With GGA-PBEsol, we obtain for ThRu2P2 [P-3m1, trigonal] a formation energy per atom of -0.95 eV/atom.

With r²SCAN, we obtain for Zr3Cu4Si4 [Immm, orthorhombic] a mass per unit volume of 6.51 g cm⁻³, a formation energy with respect to competing phases of -6 meV per atom, a cohesive energy (E_coh) of 5.29 eV/atom and a N(EF) of 0.44 per eV per atom.

With r²SCAN, we obtain for KLaSiS4 [P2_1, monoclinic] (remark: without LO-TO splitting) a maximum zone-center phonon frequency (no LO-TO splitting) of 559 cm-1.

Calculations on ThBr2Cl2 [C2/m, monoclinic] with HSE yield a theoretical VBM–CBM gap of 4.79 eV.

Experiment gives Cs2SnGeBr6 (alloy, Pm-3m) a band gap of 1.9 eV (diffuse reflectance). With HSE, we obtain for Cs2SnGeBr6 [Cm, monoclinic] a theoretical direct gap Eg^dir of 0.90 eV.

Calculations on TlLuTe2 [R-3m] with HSE yield a theoretical VBM–CBM gap of 0.00 eV.

With r2SCAN, of the electrons alone, at long wavelengths, we obtain for CaSnF6 [R-3] a refractive index of 1.386 and a birefringence Δn of 0.005.

Calculations on C14 ScRu2 with r²SCAN yield an atomic volume of 16.1 Å3/atom.

Calculations on Nb4CoGe [P4/mcc, tetragonal] with r²SCAN yield a total magnetic moment per atom of 0.00 μ_B/atom.

With r²SCAN, we obtain for Er2LuHg6 [P-3m1, trigonal] a mass per unit volume of 13.52 g cm⁻³ and a N(EF) of 0.404 per eV per atom.

Calculations on BaCaSb [I4/mmm] with r2SCAN+rVV10 yield a mass per unit volume of 4.45 g cm⁻³, a formation energy with respect to competing phases of -45 meV per atom, a cohesive energy (E_coh) of 3.57 eV/atom and a N(EF) of 0.21 per eV per atom.

With optB86b-vdW, we obtain for YBrF [P4/nmm] a mass per unit volume of 5.33 g cm⁻³, a formation energy with respect to competing phases of 280 meV per atom and a N(EF) of 0.61 per eV per atom.

Calculations on LiPtAl2 [Fm-3m, cubic] with GGA-PBEsol yield an Allen–Dynes logarithmic average frequency of 21.0 meV and a λ × mean-squared phonon energy of 271 meV².

With r²SCAN, we obtain for LiZrIn2 [P4/mmm, tetragonal] a theoretical VBM–CBM gap of 0.00 eV.

In the lab, Na2TeO4 (Pbcn) shows a volume of 13.22 Å³/atom (diffraction). Calculations on sodium tellurate [Pbam, orthorhombic] with r²SCAN yield an atomic volume of 12.4 Å3/atom.

With the Bethe-Salpeter equation (on r2SCAN's bands), we obtain for N2S3O [Cc, monoclinic] an E(S1) − E(T1) of 1020.6 meV and an Eb^BSE (lowest singlet exciton) of 1.812 eV.

Calculations on CaNiCu2Zn2 [Amm2, orthorhombic] with r²SCAN yield an electrical resistivity of a square nanowire 8 nm wide at 300 K (r2SCAN) of 13.4 micro-ohm cm.

With r2SCAN+rVV10, we obtain for AgIn2Se3I [P1, triclinic] a mass per unit volume of 5.50 g cm⁻³, a formation energy with respect to competing phases of 38 meV per atom and a cohesive energy (E_coh) of 3.10 eV/atom.

Experimentally, KCuZnS2 (tetragonal, I4/mmm) has a density of 3.78 g/cm³ (calculated from X-ray cell). Calculations on KCuZnS2 [I-4m2, tetragonal] with r2SCAN+rVV10 yield a mass per unit volume of 3.95 g cm⁻³, a formation energy with respect to competing phases of 15 meV per atom and a cohesive energy (E_coh) of 3.49 eV/atom.

With anisotropic Eliashberg theory in r2SCAN, we obtain for Ag3O [P-31m, trigonal] a superconducting transition temperature from anisotropic Eliashberg theory with the r2SCAN functional of 0.0 K.

Calculations on Li6MgBr6Cl2 [Imm2, orthorhombic] with r2SCAN, of the electrons alone, at long wavelengths yield a refractive index of 1.750 and a birefringence Δn of 0.004.

With r2SCAN+rVV10, we obtain for KAu(SH)2 [C2] a modulus of rigidity of 5 GPa and a Young modulus of 14 GPa.

With r²SCAN, we obtain for CsB2C4 [P-62m, hexagonal] a mass per unit volume of 3.07 g cm⁻³, a cohesive energy (E_coh) of 6.25 eV/atom and a N(EF) of 0.293 per eV per atom.

With r²SCAN, we obtain for Na2Li4Au3In3 [I-4m2, tetragonal] a mass per unit volume of 7.55 g cm⁻³, a formation energy with respect to competing phases of 37 meV per atom, a cohesive energy (E_coh) of 2.58 eV/atom and a N(EF) of 0.32 per eV per atom.

Calculations on RbCaIrH6 [P6_3mc, hexagonal] with evGW0 yield a theoretical VBM–CBM gap of 6.12 eV.

Calculations on T2-MgAl2C2 [P-3m1] with r2SCAN, with polar phonons by Feynman's polaron yield an effective mass of the large electron polaron of 0.429 m0 and a large-polaron mass m_pol (holes) of 0.780 m0.

Calculations on SrCrF8 [P2/m, monoclinic] with r2SCAN+rVV10 yield a maximum local magnetic moment of 0.63 μ_B, a spontaneous magnetization of 0.10 T and a magnitude of the spin polarisation of the Fermi-level density of states of 41 %.

As measured, BeGeN2 (Pmc21) has a band gap of 4.9 eV (powder, diffuse reflectance). Calculations on chalcopyrite BeGeN2 with HSE yield a theoretical direct gap Eg^dir of 4.53 eV, a mass per unit volume of 4.98 g cm⁻³ and a formation energy with respect to competing phases of 5 meV per atom.

With phonons alone in r2SCAN, at 300 K, we obtain for Sc2PbTe [P-6m2, hexagonal] a 300 K mean free path of conduction electrons of 10.9 nm.

With HSE, we obtain for Cd2BeO3 [Cmc2_1, orthorhombic] a theoretical direct gap Eg^dir of 2.41 eV, a mass per unit volume of 6.47 g cm⁻³ and a formation energy with respect to competing phases of 60 meV per atom.

Calculations on ThAu2Ge2 [I4/mmm] with r2SCAN, for the best-conducting or the mean polarisation (remark: above a zero of ε1 at 0.90 eV that is too damped to count) yield a lowest plasmon energy (best-conducting or mean polarization) of 13.44 eV.

With r2SCAN+rVV10, we obtain for ReCu3Al2 [P4/nmm, tetragonal] a max. eigenvalue of the ωp tensor of 6.25 eV and a plasma frequency spread Δωp (max − min) of 4.47 eV.